DFT results

Crystal	Symmetry	System	Functional	Volume [Å³/atom]	measured
Mg$_3$Cu$_3$Sb$_4$	P-43m	-	PET-OMAD-S (machine-learned potential)	23.9	-
LaScO$_3$	P3m1	16 GPa	GGA-PBEsol	12.3	LaScO3 (Pnma) at ambient pressure: volume 13.31 Å³/atom (diffraction)